Al5C3N (P63mc), +2% biaxial strain in the (0001) plane by PET-MAD-S 1.6+D3(BJ) (machine-learned potential) -> mean atomic volume 11.6 Å³ per atom; vs experiment: unstrained Al5C3N (P63mc): volume 11.22 Å³/atom (diffraction)